Simulation summary

CsGdTe4 (P4/nbm), (100) surface, 6.8 Å film; DFT-HSE06; net spin moment: 1.17 Bohr magnetons per atom
MnFe2PdNi2 (P4/mmm, No. 123), (110) surface plane, 5.5 Å thick film; DFT-r2SCAN; net spin moment: 2.01 Bohr magnetons per atom
RhCo4Pt3 (C2/m, No. 12), (010) surface plane, 6.6 Å thick film; GAM; net spin moment: 1.30 Bohr magnetons per atom
FeCo3Pd3 (Imm2, No. 44), (100) surface plane, 4.0 Å thick film; DFT-PBEsol; net spin moment: 1.42 Bohr magnetons per atom
M-type GdTaO4 (C2/c); DFT-PBEsol; net spin moment: 1.17 Bohr magnetons per atom [experiment: saturation moment per atom = 1.147 μB (powder, saturating magnetisation at 2 K and 9 T)]
TmCo2Ge2 (I4/mmm, No. 139), (100) surface plane, 3.9 Å thick film; SOGGA; net spin moment: 0.46 Bohr magnetons per atom
AuCoF6 (P-1, No. 2), two-dimensional (2D) nanosheet, thickness of 3 layers; DFT-r2SCAN; net spin moment: 0.50 Bohr magnetons per atom
TiGaO3 (R3c, No. 161); LAK; net spin moment: 0.20 Bohr magnetons per atom
Mg4CuO5 (I4/mmm), (110) surface, 4.2 Å film; HSEsol; net spin moment: 0.10 Bohr magnetons per atom
YbFe2 (P6_3/mmc, No. 194), (10-10) surface plane, 4.3 Å thick film; DFT-PBEsol (remark: doubtful); net spin moment: 1.62 Bohr magnetons per atom
Sr2MnTeO6 (I4/m, No. 87), (100) surface plane, 8.4 Å thick film; r2SCAN+rVV10 (remark: not the ground state); net spin moment: 0.37 Bohr magnetons per atom
Mn6Fe6CoNi2 (Cm, No. 8); HISS; net spin moment: 2.05 Bohr magnetons per atom
V2Se3 (P-1, No. 2), (001) surface plane, 7.8 Å thick film; DFT-HSE06 (remark: not the ground state); net spin moment: 0.80 Bohr magnetons per atom
Pt2PdNi6 (P4_2/mnm, No. 136), (100) surface plane, 7.7 Å thick film; DFT-r2SCAN; net spin moment: 0.71 Bohr magnetons per atom
Fe4NiAl5 (P4/mmm, No. 123), (110) surface plane, 6.1 Å thick film; DFT-r2SCAN; net spin moment: 0.97 Bohr magnetons per atom
FeCo3Sn4 (Im-3m, No. 229); DFT-PBEsol; net spin moment: 0.38 Bohr magnetons per atom
Co8Al (I4/mmm), (001) surface, 7.0 Å film; DFT-HSE06 (remark: doubtful: the cells may be in different spin or electronic states, so their differences needn't come from the stated change); net spin moment: 1.60 Bohr magnetons per atom
La2Co2GeSi (P4mm); DFT-PBEsol; net spin moment: 0.10 Bohr magnetons per atom
YMn2B2 (I4/mmm, No. 139), (100) surface plane, 5.1 Å thick film; DFT-HSE06; net spin moment: 0.93 Bohr magnetons per atom
Hf2FeCu (P4/mmm, No. 123); HLE17; net spin moment: 0.10 Bohr magnetons per atom
Sr2CuCrO3S (P4/nmm, No. 129), (100) surface plane, 5.8 Å thick film; DFT-r2SCAN; net spin moment: 0.38 Bohr magnetons per atom
Mn5Fe3Co4Sn2Si2 (I-42m, No. 121); DFT-r2SCAN; net spin moment: 1.70 Bohr magnetons per atom
CuCo2As2O8 (P-1, No. 2), (001) surface plane, 18.7 Å thick film; DFT-r2SCAN; net spin moment: 0.54 Bohr magnetons per atom
UAsTe (P4/nmm, No. 129), (100) surface plane, 10.2 Å thick film; DFT (LDA); net spin moment: 0.60 Bohr magnetons per atom